In2PdHf (space group P4/mmm, no. 123)
functional: DFT (r2SCAN)
(ρλ)_ab: 15.89 10⁻¹⁶ Ω m²
ρ × λ parallel to the c axis: 14.27 10⁻¹⁶ Ω m²

LaRa2SbO6 (space group R-3, no. 148), +0.75% uniaxial strain along [11-20]
functional: DFT (r2SCAN)
uniaxial stress (tension positive): 1.110 GPa

ordered Ga0.25Al0.75N (space group P-4m2, no. 115), +2% biaxial strain in the (100) plane, other dimensions held
functional: evGW0@PBEsol
calculated Eg^dir: 4.713 eV
expt.: Ga0.25Al0.75N (alloy, P63mc): band gap = 5.2 eV (film, doped, 295 K, photoluminescence)

AlCuTe2 (space group R3m, no. 160), +3% uniaxial strain along [1-100]
functional: DFT (r2SCAN)
cell volume per atom: 28 A^3/atom

Pb4GeSn3 (space group Cmm2), +3.6% uniaxial strain along [001]
functional: PET-MAD-S 1.6 (machine-learned potential)
remark: without LO-TO splitting
highest Γ-point phonon frequency: 197 1/cm

Ga5As4Sb (space group Imm2), on the lattice of Al5As4Sb
functional: HISS
calculated Eg^dir: 1.266 eV

AlNi2AgO4 (space group I-42m, no. 121)
functional: BEEF-vdW
cell volume per atom: 12 A^3/atom

CIN (space group R3m, no. 160)
functional: HSE06+D3
softest optical mode frequency at q = 0 (negative if unstable): 142.4 1/cm